DFT results

Measurements on LaAlO3 (R-3c) find a volume of 11.05 Å³/atom (diffraction). rhombohedral lanthanum aluminium oxide was studied in PBE, where its volume equals 11 Å³ per atom.

Experimentally, MgB2 (P6/mmm) has a volume of 9.68 Å³/atom (diffraction). Within PET-OMat (a learned potential that was trained on PBE), at its own relaxed structure and not DFT's, AlB2-type MgB2 [P6/mmm] is found to have a volume of 10 Å³ per atom.

When Ta3N5 (Cmcm) is measured, the volume is 12.73 Å³/atom (diffraction). Within r2SCAN+D4, orthorhombic tritantalum pentanitride is found to have a volume of 13 Å³ per atom.

When As2K3S8Sm (C2/c) is measured, the volume is 27.49 Å³/atom (220 K, diffraction). Within HSE06, As<sub>2</sub>K<sub>3</sub>S<sub>8</sub>Sm [C2/c, No. 15] is found to have a volume of 29 Å³ per atom.

In the lab, LiBr (Fm-3m) shows a volume of 20.81 Å³/atom (diffraction). rock-salt LiBr [Fm-3m] was studied in PET-OMATPES (a learned potential that was trained on r2SCAN), at its own relaxed structure and not DFT's, where its volume equals 20 Å³ per atom.

Measurements on MgY (Pm-3m) find a volume of 27.37 Å³/atom (diffraction). Within r2SCAN+D3, B2 MgY is found to have a volume of 27 Å³ per atom.

Experiment gives Cu (Fm-3m) a volume of 11.81 Å³/atom (diffraction). Within r2SCAN+rVV10, Cu [Fm-3m] is found to have a volume of 11 Å³ per atom.

When KCl (Fm-3m) is measured, the volume is 31.15 Å³/atom (diffraction). Within AM05, rock-salt muriate of potash [Fm-3m, No. 225] is found to have a volume of 32 Å³ per atom.

Ga<sub>3</sub>Ge<sub>2</sub>O<sub>10</sub>Pr<sub>3</sub>S<sub>3</sub> [P-62c, No. 190] was studied in vdW-DF3-opt2, where its volume equals 16 Å³ per atom.

Within vdW-DF2, Lu<sub>5</sub>Sn<sub>3</sub> [P6<sub>3</sub>/mcm, No. 193] is found to have a volume of 28 Å³ per atom.

In experiments on LaCuOSe (P4/nmm), the volume is 18.19 Å³/atom (diffraction). lanthanum copper oxyselenide [P4/nmm, No. 129] was studied in r2SCAN+D3, where its volume equals 18 Å³ per atom.

Measurements on AuIn2 (Fm-3m) find a volume of 22.91 Å³/atom (diffraction). Within LDA, AuIn<sub>2</sub> [Fm-3m, No. 225] is found to have a volume of 23 Å³ per atom.